DFT results

1. Mg(ClO4)2 [P2_1/c, No. 14]: r²SCAN+rVV10 volume 13.0 Å³/atom; vs experimental value: volume 12.82 Å³/atom (296 K, diffraction)
2. Eu2PBr [R-3m, No. 166]: r²SCAN+rVV10 density 6.08 g/cm³, energy above competing phases -50 meV/atom, cohesive energy 4.28 eV/atom, states at Fermi level 0.40 per eV per atom
3. CuO [P4_2/m, No. 84]: a test of r²SCAN's magnetic order (no splitting calculated) mean altermagnetic splitting in HSE06 0.000 eV
4. TiTc2O6 [C2/m, No. 12]: r2SCAN largest atomic moment 1.02 μB, magnetisation 0.00 T, lead of parallel spins over the best other order -140.6 meV per magnetic atom
5. KMnF4 [C2/c, No. 15], element: K: r²SCAN+U energy above rivals once emptied of K 54 meV per atom
6. CaNb2N2 [P6_3/mmc, No. 194]: r2SCAN density 6.19 g/cm³, energy above competing phases 67 meV/atom, cohesive energy 6.02 eV/atom, states at Fermi level 0.24 per eV per atom
7. Fe2PdCl8 [C2/m, No. 12]: r²SCAN+U+rVV10 density 2.91 g/cm³, energy above competing phases 75 meV/atom
8. Cs2LiInF6 [P63mc]: r2SCAN net moment 0.00 μB/atom